{"formula": "tetragonal UOs2Si2", "sg": "#139", "xc": "r²SCAN", "net moment [μB per atom]": 0.00}
{"formula": "Tl2CuFeCl6", "sg": "Fm-3m", "xc": "r2SCAN+U+rVV10", "largest atomic moment [μB]": 3.90, "magnetisation [T]": 0.00, "lead of parallel spins over the best other order [meV per magnetic atom]": -72}
{"formula": "defect chalcopyrite ZnGa2S4", "xc": "GGA-PBE", "volume [Å³ per atom]": 21.6}
{"formula": "MnZrW2I12", "sg": "P2/m", "xc": "r2SCAN+U+rVV10", "remark": "the magnetic order is undecided", "largest atomic moment [μB]": 4.57, "magnetisation [T]": 0.10, "lead of parallel spins over the best other order [meV per magnetic atom]": -105.6}
{"formula": "trigonal KCoW2O8", "sg": "#164", "xc": "r²SCAN", "energy of formation [eV per atom]": -2.07}
{"formula": "hexagonal RuB", "sg": "#187", "xc": "GGA-PBE", "density [g/cm³]": 9.13, "energy above competing phases [meV/atom]": -49, "cohesive energy [eV/atom]": 6.83, "states at Fermi level [per eV per atom]": 0.27}
{"formula": "orthorhombic Mn4FeGeSb2", "sg": "#20", "xc": "r²SCAN", "calculated band gap [eV]": 0.00}
{"formula": "tetragonal YbSb2O4Cl", "sg": "#123", "xc": "r²SCAN", "net moment [μB per atom]": 0.00}
{"formula": "Ba4MnO5", "sg": "P-1", "xc": "r2SCAN+U", "energy of formation [eV per atom]": -2.66}
{"formula": "orthorhombic ScPtCd", "sg": "#63", "xc": "r²SCAN", "net moment [μB per atom]": 0.00}
{"formula": "tetragonal CaRhPdP2", "sg": "#119", "xc": "r²SCAN", "net moment [μB per atom]": 0.00}
{"formula": "monoclinic Rb2YBiS4", "sg": "#10", "xc": "HSE", "calculated band gap [eV]": 2.74}
{"formula": "rhombohedral Mn3OsO6", "sg": "#146", "xc": "r2SCAN+rVV10", "density [g/cm³]": 7.09, "energy above competing phases [meV/atom]": 108, "cohesive energy [eV/atom]": 5.37, "states at Fermi level [per eV per atom]": 0.33}
{"formula": "trigonal TlAsTe2", "sg": "#164", "xc": "r2SCAN+rVV10", "net moment [μB per atom]": 0.00}
{"formula": "rhombohedral La13Sm3Mg4Cu4", "sg": "#160", "xc": "GGA-PBEsol", "density [g/cm³]": 6.15, "states at Fermi level [per eV per atom]": 1.17}
{"formula": "tetragonal HfTiO4", "sg": "#141", "measured": "HfTiO4 (orthorhombic alpha-PbO2 type, disordered, Pbcn): formation enthalpy = -2034 kJ/mol, or -3.513 eV/atom (powder, 298 K, oxide-melt solution calorimetry with tabulated oxide enthalpies)", "xc": "r²SCAN", "energy of formation [eV per atom]": -3.46}
{"formula": "RbBBrF3", "sg": "C2/m", "xc": "r2SCAN+rVV10", "volume [Å³ per atom]": 20.1}
{"formula": "orthorhombic CsPbBr3", "sg": "Pnma", "case": "gap: HSE06, wavelength: 589, thickness: 500", "xc": "r2SCAN+rVV10 with independent particles and HSE06's gap", "spread of the onset of absorption between polarisations [eV]": 0.17, "absorption coefficient at 589 nm [per μm]": 0.00, "electronic permittivity by independent particles": 3.91, "Abbe number": 17.5}
{"formula": "trigonal MgNiO(OH)F", "sg": "#156", "xc": "r2SCAN+U", "calculated band gap [eV]": 2.47}
{"formula": "trigonal AcHfTaO6", "sg": "#149", "xc": "r²SCAN", "calculated band gap [eV]": 4.94}
{"formula": "NaLiGd2O4", "sg": "P21", "xc": "r²SCAN", "largest atomic moment [μB]": 6.85, "magnetisation [T]": 0.00, "lead of parallel spins over the best other order [meV per magnetic atom]": -6}
{"formula": "monoclinic CaFeO2Br", "sg": "#12", "xc": "r2SCAN+rVV10", "volume [Å³ per atom]": 16.9}
{"formula": "triclinic Na5V3O8", "sg": "#1", "xc": "r2SCAN+rVV10", "largest atomic moment [μB]": 1.32, "magnetisation [T]": 0.28}
{"formula": "Mn2SnSe2S2", "sg": "Cmmm", "xc": "r²SCAN", "largest altermagnetic splitting [eV]": 0.32, "mean altermagnetic splitting [eV]": 0.076, "lead of the best altermagnetic order over the best other [meV per magnetic atom]": 2.5}